Simulation summary

ScPd4Al3 [R-3m] by DFT-r2SCAN → mean atomic volume 15 Å3/atom
Fe2ZnGa4 [I4/mmm] by DFT-r2SCAN → mean atomic volume 15 Å3/atom
Cd2AuGaS4 [I-42m] by DFT-r2SCAN → mean atomic volume 23 Å3/atom
Ta5Ni6Sn6 [Cm] by DFT-r2SCAN → mean atomic volume 18 Å3/atom
Co2Hf2NbN5 [P1] by DFT-r2SCAN → mean atomic volume 11 Å3/atom
ZrAlSb [P4/nmm] by r2SCAN+rVV10 → mean atomic volume 22 Å3/atom
Ni2TeS2 [P3] by r2SCAN+rVV10 → mean atomic volume 18 Å3/atom
Cu2Ni3S4 [P321], no spin by r2SCAN+rVV10 → mean atomic volume 13 Å3/atom
ZrTi2Co [Cmcm] by DFT-r2SCAN → mean atomic volume 17 Å3/atom
Be12Sb4O21 [Imm2] by DFT-r2SCAN → mean atomic volume 9 Å3/atom
LuAg3Sb2 [P-3m1], no spin by r2SCAN+rVV10 → mean atomic volume 22 Å3/atom
rock salt SrSe [Fm-3m], no spin by DFT-r2SCAN → mean atomic volume 31 Å3/atom [experiment: SrSe (Fm-3m): volume = 30.23 Å³/atom (diffraction)]